{"compound": "α-cristobalite GeO2", "space_group": "P41212", "system": "W substituting for Ge, 1 in 8", "measured": "undoped GeO2 (rutile, P42/mnm): band gap = 4.68 eV", "method": "DFT-HSE06", "calculated largest spacing between adjacent energy levels near the Fermi level [eV]": 3.655, "calculated HOMO-LUMO gap [eV]": 1.286, "cell spin magnetic moment [μB]": 2, "maximum spin magnetic moment on a single atom [μB]": 1.491}
{"compound": "Pb2SeTe", "space_group": "Pmn21", "system": "Sb substituting for Te, 1 in 8", "measured": "undoped PbSe0.5Te0.5 (alloy, Fm-3m): band gap = 0.3 eV (300 K, optical gap)", "method": "TM", "calculated largest spacing between adjacent energy levels near the Fermi level [eV]": 0.204, "calculated HOMO-LUMO gap [eV]": 0.000}
{"compound": "Ga6NP2As3", "space_group": "C2", "system": "neutral As-on-P antisite (site 2 of 2), 36-atom cell", "method": "DFT-HSE06", "calculated largest spacing between adjacent energy levels near the Fermi level [eV]": 1.127, "calculated HOMO-LUMO gap [eV]": 1.127}
{"compound": "Cs3Cl2Br", "space_group": "P-3m1, trigonal", "method": "EV93", "calculated largest spacing between adjacent energy levels near the Fermi level [eV]": 5.183, "calculated HOMO-LUMO gap [eV]": 5.183}
{"compound": "RbHgSbSe3", "space_group": "P2_1/c, monoclinic", "system": "gold incorporated on the mercury sublattice (Au_Hg), 1/4 substitution", "measured": "undoped RbHgSbSe3 (P21/c): band gap = 1.7 eV (powder, diffuse reflectance)", "method": "MVS", "calculated largest spacing between adjacent energy levels near the Fermi level [eV]": 2.160, "calculated HOMO-LUMO gap [eV]": 0.000}
{"compound": "2H delafossite CuAlO2", "system": "antimony incorporated on the copper sublattice (Sb_Cu), 1/8 substitution", "method": "DFT-HSE06", "remark": "doubtful", "calculated largest spacing between adjacent energy levels near the Fermi level [eV]": 1.142, "cell spin magnetic moment [μB]": 0.500, "maximum spin magnetic moment on a single atom [μB]": 0.161}
{"compound": "BaFeS2O8", "space_group": "P-3, trigonal", "method": "DFT-PBEsol", "calculated largest spacing between adjacent energy levels near the Fermi level [eV]": 1.716, "calculated HOMO-LUMO gap [eV]": 0.000}
{"compound": "GeS2", "space_group": "Fdd2, orthorhombic", "system": "iron incorporated on the germanium sublattice (Fe_Ge) (site 1 of 2), 1/12 substitution", "measured": "undoped GeS2 (phase not stated): band gap = 3.4 eV", "method": "ωB97X", "calculated largest spacing between adjacent energy levels near the Fermi level [eV]": 6.530, "calculated HOMO-LUMO gap [eV]": 6.530, "cell spin magnetic moment [μB]": 4, "maximum spin magnetic moment on a single atom [μB]": 3.797}
{"compound": "Cd4Hg3Se3Te4", "space_group": "Cm, monoclinic", "system": "neutral tellurium vacancy defect (Vac_Te) (site 4 of 4), 42-site supercell", "method": "DFT-r2SCAN", "calculated largest spacing between adjacent energy levels near the Fermi level [eV]": 0.214, "calculated HOMO-LUMO gap [eV]": 0.214}
{"compound": "TiSiC2", "space_group": "P-4m2, tetragonal", "system": "boron incorporated on the carbon sublattice (B_C), 1/16 substitution", "method": "r2SCAN+rVV10", "calculated largest spacing between adjacent energy levels near the Fermi level [eV]": 0.727, "calculated HOMO-LUMO gap [eV]": 0.727}
{"compound": "In4Ga4Se7Te", "space_group": "P1, triclinic", "system": "neutral gallium vacancy defect (Vac_Ga) (site 2 of 4), 32-site supercell", "method": "HSE06+D3(BJ)", "calculated largest spacing between adjacent energy levels near the Fermi level [eV]": 0.876, "calculated HOMO-LUMO gap [eV]": 0.038, "cell spin magnetic moment [μB]": 1, "maximum spin magnetic moment on a single atom [μB]": 0.130}
{"compound": "MgBeSi2As4", "space_group": "I-4, tetragonal", "system": "gallium incorporated on the silicon sublattice (Ga_Si) (site 2 of 2), 1/10 substitution", "method": "rMS-RPBEl", "calculated largest spacing between adjacent energy levels near the Fermi level [eV]": 1.411, "calculated HOMO-LUMO gap [eV]": 0.000}
{"compound": "normal spinel MgAl2O4", "system": "selenium incorporated on the oxygen sublattice (Se_O), with 3.12% selenium", "method": "DFT-HSE06", "calculated largest spacing between adjacent energy levels near the Fermi level [eV]": 5.312, "calculated HOMO-LUMO gap [eV]": 5.312}
{"compound": "Mg3ZnO4", "space_group": "C2/c, monoclinic", "method": "AK13", "calculated largest spacing between adjacent energy levels near the Fermi level [eV]": 4.582, "calculated HOMO-LUMO gap [eV]": 4.582}
{"compound": "wolframite-type MgMoO4", "system": "arsenic incorporated on the molybdenum sublattice (As_Mo), 1/4 substitution", "measured": "MgMoO4 (C2/m): optical gap = 4.97 eV (the energy at which the edge's Urbach tails converge, from 100 to 500 K, by optical absorption, on a single crystal)", "method": "M05", "calculated largest spacing between adjacent energy levels near the Fermi level [eV]": 2.267, "calculated HOMO-LUMO gap [eV]": 2.255, "cell spin magnetic moment [μB]": 1, "maximum spin magnetic moment on a single atom [μB]": 0.443}
{"compound": "Na4UO5", "space_group": "I4/m", "method": "DFT-HSE06", "calculated largest spacing between adjacent energy levels near the Fermi level [eV]": 4.120, "calculated HOMO-LUMO gap [eV]": 4.120}
{"compound": "TiSi6C7", "space_group": "Imm2, orthorhombic", "method": "DFT-HSE06", "calculated largest spacing between adjacent energy levels near the Fermi level [eV]": 2.015, "calculated HOMO-LUMO gap [eV]": 2.015}
{"compound": "CdCN2", "space_group": "R-3m", "system": "Ir substituting for Cd, 1 in 8", "method": "r2SCAN+rVV10", "remark": "doubtful: the moment doesn't fit the electron count, so bands are partly filled on this k-mesh", "calculated largest spacing between adjacent energy levels near the Fermi level [eV]": 1.623, "calculated HOMO-LUMO gap [eV]": 0.000}
{"compound": "Sc2ZnO4", "space_group": "R3m, rhombohedral", "system": "neutral antisite zinc on the scandium sublattice (Zn_Sc) (4-fold site), 28-site supercell", "method": "DFT-PBEsol", "calculated largest spacing between adjacent energy levels near the Fermi level [eV]": 3.110, "calculated HOMO-LUMO gap [eV]": 0.000}
{"compound": "Mg2Pb4S3Se3", "space_group": "P1", "system": "Sb substituting for S (site 2 of 3), 1 in 6", "method": "GAM", "calculated largest spacing between adjacent energy levels near the Fermi level [eV]": 0.514, "calculated HOMO-LUMO gap [eV]": 0.000}
{"compound": "hexagonal ZnTiO3", "system": "sodium incorporated on the titanium sublattice (Na_Ti), 1/8 substitution", "measured": "undoped ZnTiO3 (R-3): band gap = 3.1 eV", "method": "DFT-HSE06", "calculated largest spacing between adjacent energy levels near the Fermi level [eV]": 2.550, "calculated HOMO-LUMO gap [eV]": 1.499, "cell spin magnetic moment [μB]": 3, "maximum spin magnetic moment on a single atom [μB]": 0.569}
{"compound": "Te4O9", "space_group": "R-3", "method": "DD-r2SCANH", "calculated largest spacing between adjacent energy levels near the Fermi level [eV]": 4.169, "calculated HOMO-LUMO gap [eV]": 4.169}
{"compound": "Pb7S5Se2", "space_group": "R-3m, rhombohedral", "method": "HISS", "calculated largest spacing between adjacent energy levels near the Fermi level [eV]": 0.957, "calculated HOMO-LUMO gap [eV]": 0.957}
{"compound": "SrSbAsO6", "space_group": "P312", "system": "neutral As interstitial, 27-atom cell", "method": "DFT-HSE06", "calculated largest spacing between adjacent energy levels near the Fermi level [eV]": 1.597, "calculated HOMO-LUMO gap [eV]": 1.597, "cell spin magnetic moment [μB]": 1, "maximum spin magnetic moment on a single atom [μB]": 0.146}